Computed values

At the r2SCAN meta-GGA level, Li₂LuAlO₄ in I4̄2m, No. 121 (remark: doubtful) shows a hole effective mass mh* harmonically averaged over directions of 2.379 mₑ.
At the r2SCAN meta-GGA level, Nb₅Ge in P2/m, No. 10 shows a volume per atom of 17.5 Å^3/atom.
According to r2SCAN meta-GGA, Zr₅CN₄ in P6̄m2, No. 187 has a phonon resistivity ρph perpendicular to c at room temperature of 118.4 micro-ohm cm, a 300 K lattice-scattering resistivity along c of 64.40 micro-ohm cm, an EPC constant λ of 1.073 and a mean free path of electrons at room temperature of 1.805 nm.
At the PET-OMAD-S (machine-learned potential) level, AgAlO2 in P63/mmc (+2% biaxial strain in the (0001) plane, other dimensions held) shows a strain energy of 9.844 meV atom⁻¹ and a mean in-plane stress (negative in compression) of 6.843 GPa.
At the DFT (PBEsol) level, InSnCu₄ in F4̄3m, No. 216 (remark: without LO-TO splitting) shows a highest optical phonon frequency at Γ of 285 cm^-1.
At the HISS+SOC level, PtLiAgSb in F4̄3m, No. 216 shows a calculated bandgap energy of 0.00 eV.
According to r2SCAN meta-GGA, TlMgInCl6 in P312 (remark: without LO-TO splitting) has a highest optical phonon frequency at Γ of 288 cm^-1.
According to N12, W₂Pt in I4/mcm, No. 140 has a DOS within ~0.2 eV of EF of 0.654 states/eV per atom.
At the DFT (PBEsol) level, Li₂HgCl₄ in I4̄2m, No. 121 (at 0.5 GPa) shows a static dielectric constant κ of 6.3.
According to GFN1-xTB (tight binding), wurtzite InN (-4.5% biaxial strain in the (10-10) plane, other dimensions held) has a strain energy of 43.35 meV atom⁻¹ and a mean in-plane stress (negative in compression) of -9.809 GPa.
At the HSE06 hybrid DFT level, CMn₂ in P3̄m1, No. 164 (on the lattice of CV2) (remark: without LO-TO splitting) shows a highest optical phonon frequency at Γ of 597 cm^-1.
According to r2SCAN meta-GGA, ferroelectric LiTaO₃ in R3c, No. 161 has a lowest optical-branch frequency at the BZ center (negative for an imaginary mode) of 144.8 cm^-1, an average κL at room temperature of 6.917 W/mK, a lattice thermal conductivity κ⊥ (normal to c) at room temperature of 6.031 W/mK and a mean phonon thermal conductivity κph at room temperature, excluding phonon-isotope scattering of 6.930 W/mK. When it is measured, the thermal conductivity is 4.04 W/(m K) (single crystal, manufacturer's value) and the thermal conductivity is 4.2 W/(m K) (single crystal).
At the LAK level, B2 PdCu in Pm-3m shows a volume per atom of 14.3 Å^3/atom. Experiment gives it a volume of 13.34 Å³/atom (diffraction).
At the DFT-LDA level, MgScAuPt in P4mm shows a volume per atom of 16.8 Å^3/atom.
According to DFT (PBEsol), ZrNb₂ in Cmcm, No. 63 has a calculated bandgap energy of 0.00 eV.
According to DFT (PBEsol), NbRhAl₂ in P4/mmm, No. 123 has an electrical resistivity at 300 K of 12.1 micro-ohm cm.
According to HSE06 hybrid DFT, Cs₂CdCl₃I in I4mm, No. 107 (on the lattice of Cs2PbCl3I) has a calculated Eg (direct) of 3.940 eV.
According to B1WC, Ba3In2O5Se in P4/mmm has a calculated bandgap energy of 1.35 eV.
According to r2SCAN meta-GGA, BaCaIrAgN in Imma (+0.5% biaxial strain in the (001) plane) has a DOS within ~0.2 eV of EF of 0.403 states/eV per atom, a strain energy of 0.696 meV atom⁻¹ and a mean in-plane stress (negative in compression) of 0.990 GPa.
At the r2SCAN meta-GGA level, Mg₄AlGa₃As₄O₄ in P1, No. 1 shows an enthalpy of formation of -1.46 eV/atom.
At the HSE06 hybrid DFT level, CuSi2P3 in Imm2 (at 3 GPa) shows a calculated bandgap energy of 0.26 eV.
At the revM11 level, SrBaSSe in R3m, No. 160 shows a calculated bandgap energy of 7.69 eV.
At the mBEEF level, Ta₄WC₂N₃ in P3m1, No. 156 shows an enthalpy of formation of -0.72 eV/atom.
According to HSE06 hybrid DFT, LaLuCu₂O₂Se₂ in P4mm, No. 99 (+2% biaxial strain in the (100) plane, other dimensions held) has a calculated Eg (direct) of 1.900 eV.
According to HSE06 hybrid DFT, Ag4SnIn in P4/mmm has a calculated bandgap energy of 0.00 eV.
According to rMS-RPBEl, In₄S₄TeSe in Imm2, No. 44 (+3% shear strain between [010] and [001]) has a calculated bandgap energy of 1.84 eV.
According to SCAN+rVV10, Zr₃FeO in Pm3̄m, No. 221 (remark: not the ground state) has a magnetization M of 0.43 μ_B/atom.
At the MACE-MPA-0 (machine-learned potential) level, WMo₅N₃ in P3m1, No. 156 shows a G_VRH of 77.90 GPa, a modulus of elasticity (Hill average) of 216.5 GPa, a C11 of 414.9 GPa, a C12 of 251.2 GPa, a C13 of 282.9 GPa and a C33 of 518.5 GPa.
At the r2SCAN meta-GGA level, In₅NP₃As in Imm2, No. 44 (-3% uniaxial strain along [100], other dimensions held) shows a strain energy of 9.248 meV atom⁻¹ and a longitudinal stress in uniaxial tension (+) or compression (−) of -4.239 GPa.
At the HSE06 hybrid DFT level, Ti₂Cr in Cmcm, No. 63 (remark: without LO-TO splitting) shows a highest optical phonon frequency at Γ of 325 cm^-1.
At the HISS level, IrPt in P4/mmm, No. 123 (remark: doubtful) shows a Fermi velocity averaged over the Fermi surface of 5.518 10⁵ m/s.
According to mBJ, RbNa₂CuS₂ in I4/mmm, No. 139 has a CBM effective mass of 0.53 mₑ.